First-principles data

HSE03 gives the TiNbO4 (100) surface (space group #119) (7.9 Å film) (remark: doubtful: this k-mesh is coarse for a metal) a work function of 3.9 eV. DFT-PBE gives the (110) surface of MnFeNi (space group I4mm) (3.5 Å film) (remark: not the ground state) a work function of 4.4 eV. DFT-PBEsol gives a free-standing 2D crystal of Ta2CS2 a work function of 5.5 eV. PBEsol+D3(BJ) predicts that the (11-20) surface of AuAg (space group P-6m2) (8.7 Å film) has a work function of 4.7 eV. DFT-r2SCAN predicts that the (110) surface of L10 CoPt (space group P4/mmm) (7.6 Å film) has a work function of 5.0 eV. RPBE gives a (010) surface slab of NbMn (about 11 Å thick ({110} on the underlying cubic axes), with Fe for the outermost Mn) a work function of 4.1 eV. DFT-r2SCAN predicts that the Zr2TiNbN4 (010) surface (space group #12) (4.7 Å film) has a work function of 3.1 eV. In the lab, TaS2 (P63/mmc) shows a work function of 5.6 eV. DFT (LDA) predicts that a free-standing 2D crystal of 2H-TaS2 (1 layer) has a work function of 6.2 eV. In the lab, Sn (β, I41/amd) shows a work function of 4.5 eV (outgassed surface, photoelectric threshold). BLYP predicts that the fcc Sn (110) surface (3.4 Å film) has a work function of 3.8 eV. DFT-PBE gives the (010) surface of FeB4 (space group Pnnm) (7.9 Å film) (remark: doubtful) a work function of 5.9 eV. optB88-vdW predicts that a (111) surface slab of Ir2P (about 10 Å thick, with Ru for the outermost Ir) has a work function of 4.9 eV. DFT-r2SCAN gives the IrMoO5 (010) surface (space group #38) (7.9 Å film) a work function of 5.3 eV. DFT-PBE predicts that v(Se)^0 (next to 1 Hf and 2 Zr) in a sheet of HfZrTaSe6 (27-atom cell) has a work function of 4.9 eV. DFT-r2SCAN predicts that Ge substituting for Si in a sheet of SnSiTe (25% Ge) has a work function of 4.9 eV. DFT-PBE predicts that the (010) surface of SnPbSi4Ge6 (space group Cm) (6.1 Å film) has a work function of 4.5 eV. DFT (LDA) gives a free-standing 2D crystal of ZrTe2 (space group #164) (5 layers) a work function of 5.1 eV. DFT-PBEsol gives the SrHfRu4Si4 (010) surface (space group #12) (8.3 Å film) a work function of 4.3 eV. DFT-PBEsol gives a (100) surface slab of Ta3Ga2 (about 10 Å thick) a work function of 4.5 eV. DFT-PBEsol predicts that the CoCuAl2 (100) surface (space group #31) (8.3 Å film) has a work function of 4.7 eV. r2SCAN+D3(BJ) gives a (001) surface slab of CaSi (about 8 Å thick, with La for the outermost Ca) a work function of 2.5 eV. DFT-PBE gives the PdPtGeSi (100) surface (space group #31) (3.6 Å film) a work function of 4.7 eV. Experimentally, TaSi2 (P6222) has a work function of 4.71 eV (298 K). DFT-PBEsol gives the TaSi2 (101) surface (space group #139) (9.1 Å film) a work function of 4.9 eV. As measured, VSi2 (P6222) has a work function of 3.2 eV (298 K). DFT-PBE gives the hexagonal VSi2 (0001) surface (6.4 Å film) a work function of 4.1 eV. DFT-PBEsol gives the HfTiC2 (110) surface (space group #123) (4.5 Å film) (remark: doubtful) a work function of 3.5 eV. DFT-PBE predicts that the L10 MnGa (110) surface (15.3 Å film) has a work function of 4.5 eV. DFT-r2SCAN gives the LuNi2B2C (100) surface (space group #139) (7.0 Å film) a work function of 4.3 eV. DFT (LDA) predicts that the TaRe (100) surface (space group #65) (7.9 Å film) has a work function of 4.3 eV. r2SCAN+rVV10 gives the NbCoPb (110) surface (space group #216) (8.5 Å film) a work function of 4.3 eV. DFT-PBEsol gives a (001) surface slab of LuBi (about 12 Å thick, with P for the outermost Bi) (remark: doubtful) a work function of 3.7 eV. When the (110) surface of Cu (Fm-3m) is measured, the work function is 4.48 eV (fcc, single crystal, (110) face, photoemission). DFT-PBE predicts that the fcc Cu (110) surface (7.5 Å film) has a work function of 4.2 eV. DFT-PBEsol predicts that the (11-20) surface of Si2CGe (space group P3m1) (5.2 Å film) has a work function of 5.2 eV. In experiments on CrSi2 (P6222), the work function is 3.7 eV. DFT-PBEsol gives the hexagonal CrSi2 (0001) surface (6.4 Å film) (remark: doubtful) a work function of 4.4 eV.